DFT results

When Ge₇Zr₁₀ (P3̄1m, No. 162) is calculated with PBEsol, the formation enthalpy is -0.90 eV atom⁻¹.

We ran PBE+U on AuCrF₈K₂ (Immm, No. 71) and found that its V/N is 17.0 Å³ per atom.

We ran PBE+U on NaMn2InSe4 (I-42m) and found that its V/N is 29.1 Å³ per atom.

When ordered Mg₀.₂₅Cd₀.₇₅Te (P3m1, No. 156) (uniaxially strained by +2% along [112̄0]) is calculated with PBE, the average strain perpendicular to the loading direction is -0.662 %.

We ran PBEsol on HfO₂ (Pca2₁, No. 29) (uniaxially strained by +2% along [100]) (remark: doubtful) and found that its conduction-band effective mass is 1.56 m_e.

We ran PBE on GeMg₂O₆Sn (R3, No. 146) (remark: doubtful: it includes the strain energy of another functional's geometry) and found that its formation enthalpy is -1.94 eV atom⁻¹.

We ran PBEsol on Hg2SeTe (R3m) (at 3 GPa) and found that its V/N is 30.0 Å³ per atom.

Experiment gives unstrained Ba2NbO6Y (Fm-3m) a = 8.441 Å (X-ray powder diffraction). Experiment gives unstrained Ba2NbO6Y (Fm-3m) a density of 6.11 g/cm³. When cubic double perovskite Ba₂NbO₆Y (under biaxial strain of +1% in the (111) plane) is calculated with PBE, the lattice parameter a is 8.542 Å, the volumetric mass density is 5.889 g cm⁻³, the ⟨d_NN⟩ is 2.231 Å, the min. Nb–1NN distance is 2.014 Å, the distance from niobium to the furthest atom in its first coordination sphere is 2.014 Å and the lattice strain perpendicular to the (111) planes is -0.806 %.

We ran PBEsol on CsCl-type BrRb (uniaxially strained by +1.5% along [110]) and found that its strain energy is 0.408 meV per atom and its applied uniaxial stress (σ > 0 for tension) is 0.313 GPa.

When CuFeNi4O8 (F-43m) is calculated with r2SCAN, the net spin moment is 0.07 Bohr magnetons per atom.

We ran PBEsol on a sheet of FeTe (remark: doubtful) and found that its density of electronic states g(E) within roughly 0.2 eV on either side of the Fermi level is 0.477 states/eV per atom and its degree of spin polarisation around E_F is -22.66 %.

In the lab, MgO3Si (enstatite, Pbca) shows a band gap of 8.8 eV (300 K, normal-incidence specular reflectance). When bridgmanite (MgO₃Si) (Pnma, No. 62) is calculated with PBE, the calculated E_gap is 5.45 eV.